HSEsol gives SrRaI4 (space group Pmn2_1) a formation energy of -1.9 eV per atom.
r²SCAN predicts that Sr2SbI (space group P63/mmc) has a calculated band gap of 1.6 eV.
the free ion's multiplets predicts that ZnEuIO6 (space group P312) has a free f ion's effective moment at 300 K of 3.1 μB.
HSE predicts that WAg2Se4 (space group I-42m) has a calculated least direct gap of 1.94 eV.
r²SCAN+rVV10 gives Sr2NHF2 (space group P3m1) a volume of 15 Å³ per atom.
GGA-PBE gives layered antiperovskite Li7O2Br3 (space group I4/mmm) a calculated band gap of 4.0 eV.
r²SCAN+rVV10 predicts that RbMn4As3 (space group P4/mmm) has a volume of 22 Å³ per atom.
HSE gives vacancy-ordered double perovskite PtCs2I6 a calculated band gap of 1.1 eV. Measurements on it find an optical gap of 1.3 eV (powder, UV-vis-NIR with integrating sphere).
r²SCAN+rVV10 predicts that MnMgP2S6 (space group C2) has a shear modulus of 20 GPa and a Young's modulus of 49 GPa.
r²SCAN predicts that NiBiO3 (space group R3) has a calculated band gap of 0.5 eV. Experiment gives NiBiO3 (triclinic distorted perovskite, P-1) a band gap of 1.1 eV (powder, soft X-ray emission and absorption).
r²SCAN gives AgF (space group C2/c) a volume of 14 Å³ per atom. When AgF (Fm-3m) is measured, the volume is 14.89 Å³/atom (diffraction).
B3LYP gives Ni2Li3O2F3 (space group I4/mmm) a formation energy of -2.5 eV per atom.
r²SCAN+U predicts that SrNiSi2O6 (space group C2/c) has a volume of 11 Å³ per atom.
r²SCAN gives CrFe2Se4 (space group P-1) a calculated least direct gap of 0.06 eV.
GGA-PBE gives RbScSiO4 (space group I-4) (compare: mixture) a volume in PBE of 19.52 Å³ per atom and a formation energy in PBE of -2.880 eV per atom.
PBE0 gives Cr2HgO4 (space group Fd-3m) a largest atomic moment of 2.50 μB, a magnetisation of 0.86 T and a lead of parallel spins over the best other order of 0.0 meV per magnetic atom. Experimentally, Cr2HgO4 (Fd-3m) has an ordered moment of 1.74 μB (for Cr, assuming a single magnetic phase, at a low temperature, by neutron diffraction, on a polycrystal).
GGA-PBE gives Pt2MnB (space group C2/m) a formation energy of -0.2 eV per atom.
r²SCAN+U predicts that K2InCrCl6 (space group R-3m) has a largest atomic moment of 2.83 μB, a magnetisation of 0.00 T and a lead of parallel spins over the best other order of -11 meV per magnetic atom.
r²SCAN gives Eu3Lu4O9 (space group C2/m) (remark: the magnetic order is undecided) a net magnetic moment of 0.0 μB per atom.
r²SCAN gives BiGdF6 (space group Amm2) (remark: the magnetic order is undecided) a largest atomic moment of 6.89 μB, a magnetisation of 0.78 T and a lead of parallel spins over the best other order of 0.0 meV per magnetic atom.
r²SCAN predicts that Mn2C (space group Pnnm) has a formation energy of -0.1 eV per atom.
GGA-PBE predicts that InCuI4 (space group I-4) has a volume of 45 Å³ per atom.
r²SCAN predicts that CrSmSe3 (space group Pnma) has a density of 6.77 g/cm³.
r²SCAN+U gives CoBiBa2O6 (space group P4_2/mnm) a formation energy of -2.0 eV per atom.
PET-MAD corrected by r²SCAN, by classical dynamics gives W2CuYO8 (space group P-1) (temperature: 1200) a mean linear thermal expansion from 300 K to 1200 K in dynamics under a potential corrected by DFT of 8.0 10⁻⁶/K.
PBEsol+U+V predicts that CuNiTe2O6 (space group P2_1/c) (element: Cu) has a mean U by linear response of 9.45 eV, a mean V to the ligands by linear response of 0.86 eV and a d share of the valence-band top by PBEsol+U+V of 3 %.
r²SCAN gives CeVB4 (space group P6/mmm) a volume of 10 Å³ per atom.
r²SCAN gives PbAu2Sc2 (space group P4/mbm) a formation energy of -0.7 eV per atom.
r²SCAN gives TiCoRhSn (space group F-43m) a density of 9.08 g/cm³, an energy above competing phases of 4 meV/atom, a cohesive energy of 5.10 eV/atom and a states at Fermi level of 0.18 per eV per atom.
r²SCAN+rVV10 predicts that Hf5Sn2Te4S8 (space group C2/m) has a net magnetic moment of 0.0 μB per atom.
GGA-PBE gives Eu2AlTaO6 (space group R-3) a formation energy of -3.0 eV per atom.
r²SCAN predicts that RhBaSi (space group P4/nmm) has a density of 5.26 g/cm³, an energy above competing phases of -55 meV/atom, a cohesive energy of 4.89 eV/atom and a states at Fermi level of 0.45 per eV per atom.